First-principles data

LiZrPtGa [F-43m], +3% biaxial strain in the (001) plane | PET-MAD-S 1.6 (machine-learned potential) | energy relative to the unstrained cell: 8.741 meV/atom | mean in-plane stress, positive in tension: 3.193 GPa
Ga5InNP4As [R3] | DFT (r2SCAN) | electron effective mass: 0.09 electron masses
chalcopyrite InCuTe2, (110) in-plane biaxial strain of -1% | PET-OMAD-S (machine-learned potential) | energy relative to the unstrained cell: 1.547 meV/atom | mean in-plane stress, positive in tension: -0.833 GPa
ordered Zr2Ge0.5Si0.5 [I422] | DFT (PBEsol) | volume: 19 Å³ per atom
Sn2NiAuPd [P3m1] | SCAN | density of states within about 0.2 eV of the Fermi level: 0.379 states/eV per atom
MoTi5C3N3 [P3m1] | hybrid DFT (HSE06) | formation energy: -1.2 eV per atom
Mg2NiO3 [Immm], -0.5% uniaxial strain along [100] | MACE-MPA-0 (machine-learned potential) | highest zone-centre vibration of the computed cell: 516.7 cm⁻¹ | energy relative to the unstrained cell: 0.206 meV/atom | uniaxial stress, positive in tension: -1.377 GPa
SnSi3O8 [Pmmm] | rev-vdW-DF2 | calculated band gap: 3.3 eV
Ni4PdFe [F-43m] | DFT (PBEsol) (remark: doubtful) | magnetic moment: 0.9 μB per atom
Tl3H2F [I4/mmm] | GW (G0W0@r2SCAN) | calculated smallest direct gap: 1.693 eV
OsNb11 [Immm], at 3 GPa | DFT (LDA) | density of states within about 0.4 eV of the Fermi level: 1.095 states/eV per atom
HgW3 [Pm-3n] | rMS-RPBEl | formation energy: 0.6 eV per atom
NbHfN [Cmmm] | DFT (r2SCAN) | density: 10.91 g/cm³ | mean distance to the nearest neighbour: 2.156 Å | lattice constant a: 7.257 Å | lattice constant b: 7.508 Å | lattice constant c: 3.188 Å | mean distance from the Nb site to its 3 nearest neighbours: 2.169 Å
Ga5IrTi [P4/mmm] | PET-OMat-S (machine-learned potential) | volume: 17 Å³ per atom
ordered Sc0.5Al0.5N [P4/mmm], (001) in-plane biaxial strain of +1.2% | DFT (r2SCAN) (remark: without LO-TO splitting) | highest zone-center phonon: 663 cm⁻¹
IrCdRbBrCl5 [P1] | MACE-MPA-0+D3(BJ) (machine-learned potential) | bulk modulus: 16 GPa
K3SbS3 [R3m] | DFT (PBEsol) | shear modulus (Hill average): 4.25 GPa | Young's modulus (Hill average): 11.65 GPa | elastic constant C11: 19.74 GPa | elastic constant C12: 6.15 GPa | elastic constant C13: 15.74 GPa
ScFClI [R3m] | HSE06+D3(BJ) | elastic constant C33: 39.97 GPa | elastic constant C44: 9.50 GPa | Poisson's ratio (Hill average): 0.313
Sn2ZnBeAs4 [I-4] | DFT (LDA) (remark: doubtful: the gap is so narrow that the bands may be inverted) | hole mass (harmonic mean over directions): 0.058 m_e
Sc3TiAu4 [P4/mmm] | MACE-MPA-0 (machine-learned potential) | formation energy: -0.7 eV per atom
Se5S3 [P1], at 6 GPa | HSE06+D3 (remark: without LO-TO splitting) | highest zone-center phonon: 437 cm⁻¹
MgC2 [P4_2/mnm] | r2SCAN+rVV10 | formation energy: 0.3 eV per atom; vs experiment: formation enthalpy = 21 kcal/mol, or 0.304 eV/atom (298 K)
VCa2O4 [Fd-3m] | r2SCAN+D3(BJ)-ATM | formation energy: -3.0 eV per atom
ordered Cd0.25Zn0.75O [Pmm2] | r2SCAN+D3(BJ) | calculated band gap: 0.7 eV; vs experiment: Cd0.25Zn0.75O (alloy, P63mc): band gap = 2.46 eV (film, near-band-edge luminescence)